Ba15VGe16Si16 (P1) by r²SCAN (remark: the magnetic order is undecided) => largest local moment 2.63 μB, magnetization 0.03 T, energy of the lowest non-ferromagnetic order relative to the ferromagnetic state -1 meV per magnetic atom
Hg2Cd (I4/mmm, no. 139) by r²SCAN => modulus of rigidity (G) 9 GPa, modulus of elasticity in tension 25 GPa
RuSi4P4 (P1, no. 1) by r²SCAN => ΔH_f -0.41 eV per atom
SrAu2P4 (Fddd, no. 70) by r²SCAN => bulk modulus B 48 GPa
beta-NaVO3 by HSE06 => theoretical band-gap energy 4.69 eV; vs experimental value: NaVO3 (C2/c): band gap = 3.1 eV (powder, 295 K, diffuse reflectance)
LuYO2F2 (R3m, no. 160) by r²SCAN => bulk modulus B 153 GPa
Ni2V2O7 (C2/m) by r2SCAN+U => net magnetic moment μ 0.00 μB per atom
Rb3Ca2F7 (I4/mmm, no. 139) by r²SCAN => mean atomic volume 18.8 Å^3/atom
K3In2Te4 (P1) by r2SCAN+rVV10 => crystal density 3.99 g/cm³, formation energy ΔE_cp relative to the most competing phases 60 meV atom⁻¹, cohesion energy 2.89 eV per atom
ScAgPo2 (P-3m1, no. 164) by HSE06 => theoretical band-gap energy 0.71 eV
KNF5 (P-1, no. 2), (1-10) slab by r²SCAN (remark: perhaps lowered by a distortion) => surface energy per unit area 0.20 J/m^2
double perovskite Ca2ZnTeO6 by r²SCAN => theoretical band-gap energy 3.10 eV